Computed values

r²SCAN predicts that the Na-Zn-Al compound Na₂Zn₉Al₈ (space group R3̄m) has a volume of 16.6 Å³/atom.
HSE06 gives GeSiB2As4O13 (space group P1) a volume of 19.5 Å³/atom.
HSE06 predicts that Mg₃Se₂O₈F₂ (space group P2₁/c) has a volume of 13.0 Å³/atom.
r²SCAN gives GaSiCN (space group I2₁2₁2₁) a volume of 10.7 Å³/atom.
r²SCAN predicts that AlGa₃Cd₄Ag₄Te₆Se₆ (space group P1) has a volume of 29.0 Å³/atom.
r2SCAN+rVV10 predicts that Pd₃P₂Se₆S₂ (space group P3̄m1) has a volume of 25.0 Å³/atom.
r²SCAN predicts that Al₂AgGe₂As₅ (space group C2) has a volume of 23.4 Å³/atom.
When LiGaO2 (Pna21) is measured, the volume is 10.75 Å³/atom (diffraction). HSE06 predicts that lithium metagallate (space group Cm) has a volume of 10.7 Å³/atom.
r²SCAN predicts that Al₂MoAs₂S₂ (space group R3m) has a volume of 20.8 Å³/atom.
HSE06+D3 predicts that SmScS₃ (samarium scandium sulfide) (space group Pnma) has a volume of 20.0 Å³/atom.
r²SCAN gives Al₅BO₅ (space group P3) a volume of 12.3 Å³/atom.
r²SCAN gives MoOsB₄ (molybdenum osmium boride) (space group P6̄m2) a volume of 9.2 Å³/atom.
In the lab, Bi2O3 (P21/c) shows a volume of 16.47 Å³/atom (diffraction). r2SCAN+rVV10 predicts that monoclinic bismuth trioxide has a volume of 16.3 Å³/atom.
r²SCAN gives LaHfN₂ (lanthanum hafnium nitride) (space group Fd3̄m) a volume of 14.4 Å³/atom.
r²SCAN predicts that TiNb₂Se (titanium niobium selenide) (space group P4/nmm) has a volume of 18.9 Å³/atom.
When Y2Si2O7 (C2/m) is measured, the volume is 12.92 Å³/atom (280 K, diffraction). r²SCAN gives YDS (space group Cm) a volume of 13.7 Å³/atom.
r²SCAN predicts that Sc3Pt2AuSiSb2 (space group Imm2) has a volume of 20.8 Å³/atom.
r2SCAN+U+rVV10 predicts that NiGaAlO₄ (nickel gallium aluminum oxide) (space group Imma) has a volume of 9.7 Å³/atom.
r²SCAN predicts that La2YC2 (space group P-3m1) has a volume of 23.9 Å³/atom.
r²SCAN predicts that Lu3GeS2 (space group Immm) has a volume of 20.9 Å³/atom.
HSE06 predicts that Be₂SeS (space group R3m) has a volume of 15.6 Å³/atom.
r2SCAN+U gives CaCo₅O₁₀ (calcium cobalt oxide) (space group P1̄) a volume of 9.4 Å³/atom.
HSE06 predicts that beryllium diboride (space group F4̄3m) has a volume of 6.6 Å³/atom.
r²SCAN gives HfIr₃B (hafnium iridium boride) (space group Pm3̄m) a volume of 14.2 Å³/atom.
r²SCAN gives Sc₂Nd₂BaLi₂Te₆ (space group R3̄m) a volume of 29.2 Å³/atom.
r²SCAN gives the Li-Lu-Pt-Be compound LiLuPt₃Be₁₃ (space group Imm2) a volume of 10.0 Å³/atom.
r2SCAN+rVV10 gives the Th-Rh-Pd compound ThRhPd₂ (space group P4/mmm) a volume of 17.8 Å³/atom.
r²SCAN gives ThOsSb₃ (thorium osmium antimonide) (space group Pbcm) a volume of 24.9 Å³/atom.
r2SCAN+U gives MgMnB₂O₆ (space group R3̄) a volume of 8.7 Å³/atom.
r2SCAN+rVV10 predicts that KMo3Te3 (space group P63/m) has a volume of 26.4 Å³/atom.
r²SCAN predicts that Sc₄Os₇Ge₆ (scandium osmium germanide) (space group Im3̄m) has a volume of 15.8 Å³/atom.
r2SCAN+rVV10 gives Cs₂TlInSb₂ (cesium thallium indium antimonide) (space group C2/c) a volume of 40.2 Å³/atom.